According to DFT (PBEsol), delafossite AgInO2 (space group R-3m) (-2.4% biaxial strain in the (10-10) plane) (remark: without LO-TO splitting) has a highest-frequency Γ mode without LO–TO splitting of 639 cm-1. Experiment gives unstrained AgInO2 (3-layer polytype, R-3m) a highest zone-centre phonon of 614 cm⁻¹ (powder, Raman).

At the rigid-ion Morse (force field) level, tetragonal germanium(IV) oxide (uniaxial [110] strain of -0.75%) (remark: without LO-TO splitting) shows a highest-frequency Γ mode without LO–TO splitting of 982 cm-1. When unstrained GeO2 (rutile-type, P42/mnm) is measured, the highest zone-centre phonon is 873 cm⁻¹ (300 K, micro-Raman spectroscopy).

At the MACE-MPA-0 (machine-learned potential) level, orthorhombic Ba2AsVO6 (space group Amm2) (remark: without LO-TO splitting) shows a highest-frequency Γ mode without LO–TO splitting of 784 cm-1.

According to DFT (PBE), cubic Ti3Sn (space group Pm-3m) (remark: without LO-TO splitting) has a highest-frequency Γ mode without LO–TO splitting of 237 cm-1.